We ran DFT (r2SCAN) on orthorhombic NaGe3P3 in Pmc21, No. 26 (remark: without LO-TO splitting) and found that its highest Γ-point phonon frequency is 400 cm^-1.
We ran r²SCAN+rVV10 on hexagonal Ba3Sr3As4P2 in P-62m, No. 189 (remark: without LO-TO splitting) and found that its highest Γ-point phonon frequency is 362 cm^-1.
When cubic GaV4S8 is calculated with DFT (r2SCAN) (remark: without LO-TO splitting), the highest Γ-point phonon frequency is 457 cm^-1. In experiments on GaV4S8 (F-43m), the highest zone-centre phonon is 443 cm⁻¹ (the highest of the infrared-active modes, at 100 K, by infrared reflectivity, on a single crystal).
When monoclinic tantalum arsenide (TaAs2) in C2/m, No. 12 is calculated with DFT (r2SCAN) (remark: without LO-TO splitting), the highest Γ-point phonon frequency is 275 cm^-1. As measured, TaAs2 (C2/m) has a highest zone-centre phonon of 286 cm⁻¹ (by Raman scattering, on a single crystal).
When trigonal Ba-Mg-Bi compound BaMg2Bi2 in P-3m1, No. 164 is calculated with r²SCAN+rVV10 (remark: without LO-TO splitting), the highest Γ-point phonon frequency is 234 cm^-1.
We ran DFT (r2SCAN) on orthorhombic cadmium beryllium oxide (Cd3BeO4) in Pmn21, No. 31 (remark: without LO-TO splitting) and found that its highest Γ-point phonon frequency is 711 cm^-1.
We ran r²SCAN+rVV10 on WMoTe4 in P-6m2 (remark: without LO-TO splitting) and found that its highest Γ-point phonon frequency is 292 cm^-1.
When InSbO4 in P21/c is calculated with DFT (r2SCAN) (remark: without LO-TO splitting), the highest Γ-point phonon frequency is 770 cm^-1.
We ran DFT (r2SCAN) on BaH2 in P63/mmc (remark: has imaginary modes; without LO-TO splitting) and found that its highest Γ-point phonon frequency is 960 cm^-1.
When Cu2MnGeTe4 in I-42m is calculated with r²SCAN+rVV10 (remark: without LO-TO splitting), the highest Γ-point phonon frequency is 223 cm^-1.
When Bi5CuS8 in C2 is calculated with DFT (r2SCAN) (remark: without LO-TO splitting), the highest Γ-point phonon frequency is 315 cm^-1.
We ran r²SCAN+U on LuCrO3 in Pnma (remark: without LO-TO splitting) and found that its highest Γ-point phonon frequency is 701 cm^-1.
When monoclinic Ni3GeSe2S2 in C2, No. 5 is calculated with DFT (r2SCAN) (remark: without LO-TO splitting), the highest Γ-point phonon frequency is 354 cm^-1.
When Na3YBr6 in P21/c is calculated with r²SCAN+rVV10 (remark: without LO-TO splitting), the highest Γ-point phonon frequency is 215 cm^-1.
We ran r²SCAN+rVV10 on orthorhombic bismuth indium sulfide (Bi2InS4) in Pbam, No. 55 (remark: has imaginary modes; without LO-TO splitting) and found that its highest Γ-point phonon frequency is 265 cm^-1.
When monoclinic Li2P2S6 in C2/m, No. 12 is calculated with DFT (r2SCAN) (remark: without LO-TO splitting), the highest Γ-point phonon frequency is 643 cm^-1.